DFT results

## monoclinic Al2PO7H3 in C2/m, monoclinic, n-type carriers
HSE06 + spin-orbit coupling results
maximum power factor divided by relaxation time at 300 K: 2.9 ×10¹⁰ W/(m K² s)
maximum power factor divided by relaxation time at 600 K: 8.1 ×10¹⁰ W/(m K² s)
maximum power factor divided by relaxation time at 900 K: 15 ×10¹⁰ W/(m K² s)

## Ba2ZnIrO6 in Fm-3m
DFT (r2SCAN) results
root-mean-square displacement of Ba along one axis at 0 K: 0.035 Å
root-mean-square displacement of Zn along one axis at 0 K: 0.042 Å
root-mean-square displacement of Ir along one axis at 0 K: 0.025 Å
root-mean-square displacement of O along one axis at 0 K: 0.059 Å

## trigonal HgCsBr3 in P3121, trigonal
r2SCAN + spin-orbit coupling results
σ/τ (undoped, 900 K): 0.00064 ×10¹⁸ per Ω m s

## monoclinic Ta2O5 in C2, monoclinic, mobile holes (h⁺)
HSE06 + spin-orbit coupling results
900 K Seebeck coefficient when doped to 1e+18 carriers per cubic centimeter: 778 uV/K
900 K Seebeck coefficient when doped to 1e+19 carriers per cubic centimeter: 580 uV/K
900 K Seebeck coefficient when doped to 1e+20 carriers per cubic centimeter: 384 uV/K
900 K Seebeck coefficient when doped to 1e+21 carriers per cubic centimeter: 204 uV/K

## cubic In2Zn5Ba3O11 in F-43m, cubic, n-type carriers
r2SCAN + spin-orbit coupling results
600 K Seebeck coefficient when doped to 1e+18 carriers per cubic centimeter: -422 uV/K
600 K Seebeck coefficient when doped to 1e+19 carriers per cubic centimeter: -230 uV/K
600 K Seebeck coefficient when doped to 1e+20 carriers per cubic centimeter: -80 uV/K

## CdO in Fm-3m
DFT (r2SCAN) results
direction-averaged coefficient of linear thermal expansion (CLTE) at 300 K: 12.3 ×10⁻⁶ K⁻¹
linear thermal expansivity α averaged over the range 300–1000 K: 13.4 ×10⁻⁶ K⁻¹
direction-averaged linear thermal expansivity at 300 K from a full quasi-harmonic calculation: 13.2 ×10⁻⁶ K⁻¹
average Gruneisen parameter at 300 K: 1.90
thermal pressure coefficient at 300 K: 5.3 MPa/K
zero-point lattice expansion ΔV/V: 0.70 % of volume
measured: linear thermal expansion coefficient = 14.33 10⁻⁶/K (305 to 1005 K)

## pseudocubic Si3P4 in P-43m, cubic
DFT (r2SCAN) results
static relative permittivity: 13.1

## cubic GaRuFeTa in F-43m, cubic
DFT (r2SCAN) results
root-mean-square displacement of Ta along one axis at 0 K: 0.026 Å
root-mean-square displacement of Fe along one axis at 0 K: 0.037 Å
root-mean-square displacement of Ru along one axis at 0 K: 0.030 Å
root-mean-square displacement of Ga along one axis at 0 K: 0.037 Å